Calculated properties

PBE+D3 run on orthorhombic Sb2Se3 (antimony selenide) [Pnma, No. 62], nanosheet, 2-layer slab finished: VBM depth below vacuum = 5.1 eV [measured: Sb2Se3 (orthorhombic, Pbnm setting, Pnma): ionisation energy 5.13 eV ((100) face, XPS valence band edge and secondary electron cut-off)]
PBE+D3(BJ) run on rhombohedral WSSe [R3m, No. 160], nanosheet, 1L (remark: doubtful) finished: VBM depth below vacuum = 5.7 eV
rev-vdW-DF2 run on orpiment (arsenic trisulfide), nanosheet, 1L finished: VBM depth below vacuum = 6.0 eV
GGA-PBEsol run on (11-20)-oriented rhombohedral SnGeSeTe surface [R3m, No. 160], 6.3 Å thick finished: VBM depth below vacuum = 4.5 eV
optB88-vdW run on 1T-hafnium disulfide, nanosheet, 1L finished: VBM depth below vacuum = 6.8 eV
PBE+D3(BJ) run on 3R-MoSSe [R3m], sheet, 2 layers (remark: doubtful) finished: VBM depth below vacuum = 5.7 eV
HSE06@PBE run on (110)-oriented antifluorite sodium selenide surface, 9.7 Å thick finished: VBM depth below vacuum = 5.3 eV
GGA-PBE run on (10-10)-oriented trigonal GaAl2Li3O6 surface [P31m, No. 157], 4.6 Å thick finished: VBM depth below vacuum = 6.0 eV
GGA-PBE run on Li3As [P6/mmm], (11-20) surface, 9.0 Å film finished: VBM depth below vacuum = 4.0 eV
GGA-PBE run on Ga2Al3As5, (100) film, about 8 Å thick ({110} on the underlying cubic axes) finished: VBM depth below vacuum = 5.2 eV
GGA-PBEsol run on Ca4AsSbO [I4mm], (100) surface, 9.1 Å film finished: VBM depth below vacuum = 2.8 eV
rSCAN run on monoclinic Bi4SSe3Te2 [C2/m, No. 12], nanosheet, 2-layer slab finished: VBM depth below vacuum = 5.5 eV
r²SCAN run on trigonal MgAl2H8 (magnesium alanate) [P-3m1, No. 164], nanosheet, 2-layer slab finished: VBM depth below vacuum = 8.1 eV
SCAN run on ZrSSe [P3m1], sheet, 3 layers (remark: doubtful) finished: VBM depth below vacuum = 6.0 eV
B3LYP run on monoclinic BiSbN2F2 [C2/c, No. 15], nanosheet, 1L finished: VBM depth below vacuum = 7.3 eV
GGA-PBE run on rhombohedral BiSb (bismuth antimonide) [R3m, No. 160], (11-20) surface, 6.7 Å thick finished: VBM depth below vacuum = 4.6 eV
HSEsol run on (11-20)-oriented CuPt-ordered Ga2PAs surface [R3m, No. 160], 5.9 Å thick finished: VBM depth below vacuum = 5.6 eV
revPBE run on Sc2GaN3 [Immm], (010) surface, 4.5 Å film finished: VBM depth below vacuum = 3.9 eV
HSE03 run on monoclinic HfZrO4 (HZO) [P2_1/c, No. 14], (001) surface, 8.0 Å thick finished: VBM depth below vacuum = 7.2 eV
GGA-PBEsol run on (001)-oriented B1 rubidium fluoride surface, 14.4 Å thick finished: VBM depth below vacuum = 5.4 eV
LDA run on GeBi2Te4 [R3m], sheet, 1 layer (remark: doubtful) finished: VBM depth below vacuum = 4.8 eV
GGA-PBE run on Sb2Te3 (antimony telluride), neutral Te monovacancy (VTe) (6-fold site) in a sheet, cell size N_atoms = 35 (remark: doubtful) finished: VBM depth below vacuum = 4.4 eV
HSE run on (010)-oriented monoclinic Al4P2AsSb surface [Cm, No. 8], 10.1 Å thick finished: VBM depth below vacuum = 5.7 eV
PBE0@PBE run on (110)-oriented tetragonal Na2BrCl surface [P4/mmm, No. 123], 11.5 Å thick finished: VBM depth below vacuum = 7.9 eV
rSCAN run on BN, sheet finished: VBM depth below vacuum = 6.1 eV
r²SCAN run on CsSbF6 [R-3], (11-20) surface, 3.8 Å film finished: VBM depth below vacuum = 9.8 eV
r²SCAN run on (010)-oriented monoclinic Al4As3Sb surface [Cm, No. 8], 6.2 Å thick finished: VBM depth below vacuum = 5.5 eV
GGA-PBEsol run on (11-20)-oriented trigonal AlIn2P2As surface [P3m1, No. 156], 4.1 Å thick finished: VBM depth below vacuum = 5.5 eV
r²SCAN run on (100)-oriented orthorhombic Hg3CdMgS5 surface [Imm2, No. 44], 6.2 Å thick finished: VBM depth below vacuum = 5.6 eV
LDA run on trigonal Cs2ZrF6 (cesium hexafluorozirconate) [P-3m1, No. 164], (10-10) surface, 10.7 Å thick finished: VBM depth below vacuum = 7.6 eV
optB88-vdW run on WMoSeTe3 [P21/m], sheet, 1 layer (remark: doubtful) finished: VBM depth below vacuum = 4.9 eV
GGA-PBE run on trigonal LaLuO3 (lanthanum lutetium oxide) [P3m1, No. 156], (11-20) surface, 7.5 Å thick finished: VBM depth below vacuum = 4.2 eV